PBE+D3(BJ) run on Al1 Ga2 P3 [I-4m2], (100) facet, 5.8 Å film finished: computed direct gap Eg,dir = 0.672 eV
r2SCAN run on YScN2 [P4/mmm] finished: computed direct gap Eg,dir = 0.388 eV
PBE0@PBE run on ordered Ga0.25Al0.75N [P3m1], (11-20) facet, 7.8 Å film finished: computed direct gap Eg,dir = 4.394 eV; vs experiment: Ga0.25Al0.75N (alloy, wurtzite, P63mc): band gap = 5.25 eV (film, 300 K, deep-UV photoluminescence)
LDA (VWN) run on InTe [P-6m2], sheet, 2 layers finished: computed direct gap Eg,dir = 0.941 eV; vs experiment: InTe (P63/mmc): band gap = 2.1 eV (film, 1 layer, scanning tunnelling spectroscopy)